Calculated properties

As measured, Ca2O6SiTi (Fm-3m) has a volume of 10.17 Å³/atom (diffraction). Within PET-OMat-S (machine-learned potential), Ca2O6SiTi (Fm-3m) is found to have a V/N of 10.5 Å³ per atom.
Within MACE-MPA-0 (machine-learned potential), IrPdPt2Si4 (Pm) is found to have a GH of 75.92 GPa, an aggregate Young's modulus Y (VRH) of 200.7 GPa, a VRH Poisson's ratio of 0.321, a speed of sound (longitudinal, polycrystalline) of 5.094 km/s, a transverse elastic wave velocity in the polycrystal of 2.614 km/s and an elastic Debye temperature θD of 353.7 K.
Ba2MoS6Ti (P-3m1) was studied in GGA-PBEsol, where its net magnetization equals 0.03 μ_B/atom.
Within GGA-PBE, MoO6W (P4mm) (-3.6% [110] uniaxial strain, lateral dimensions fixed) (remark: doubtful: the cells may differ in a second way, such as a distortion that only some of them made, so their differences needn't come from the stated change) is found to have a hole eff. mass (directional harmonic avg.) of 3.583 m_0.
Within GGA-PBE, N2NbTa (Pm) is found to have a N(E) within ~0.4 eV of EF of 0.090 states/eV per atom.
Within GGA-PBE, ZrVPt2Si2 (Pmn21) (spins alternating (001) planes) is found to have a V/N of 15.5 Å³ per atom.
CNNbW (Pmm2) was studied in PW91, where its N(E) within ~0.2 eV of EF equals 0.118 states/eV per atom.
In experiments on unstrained TiO2 (anatase, I41/amd), the hole mass is 0.8 m_e (298 K). Within r²SCAN, rutile TiO2 (P42/mnm) (-1.6% uniaxial strain along [001]) is found to have a hole eff. mass (directional harmonic avg.) of 3.511 m_0, a total energy per atom referenced to zero strain of 3.500 meV atom⁻¹ and a σ (uniaxial, tension positive) of -6.808 GPa.
N4NbTaV2 (Pmm2) (+3% biaxial strain in (001), no Poisson relaxation) was studied in PBE+SOC (remark: doubtful), where its N(E) within ~0.2 eV of EF equals 0.106 states/eV per atom.
Within revTPSS, Cd2SSe (P3m1) (uniaxial strain ε = +1% along [0001]) is found to have a total energy per atom referenced to zero strain of 0.407 meV atom⁻¹ and a σ (uniaxial, tension positive) of 0.540 GPa.
Within HSE, Cd2TiSiO6 (Fm-3m) (on the lattice of Ca2TiSiO6) is found to have a calculated energy gap of 2.06 eV.
GeHfO4 (P63mc) was studied in HSE06@PBE, where its calculated minimum vertical band gap equals 6.268 eV.
Within r²SCAN, Al2N5Sc2Y (R3m) is found to have an average electron effective mass of 0.35 m_0.
MoReS4 (P-6m2) was studied in rev-vdW-DF2, where its lowest zone-center optical phonon frequency (negative if imaginary) equals 30.40 cm⁻¹.
When unstrained SiC (3-layer polytype, F-43m) is measured, the highest zone-centre phonon is 795 cm⁻¹ (Raman). SiC (P-6m2) (+3.6% biaxial strain in the (0001) plane, other dimensions held) was studied in r2SCAN+rVV10 (remark: without LO-TO splitting), where its ω_max(Γ) equals 891 cm⁻¹.
Within HSEsol, a two-dimensional structure of CoPS3 (cobalt thiophosphate) is found to have an electron work function of 4.65 eV.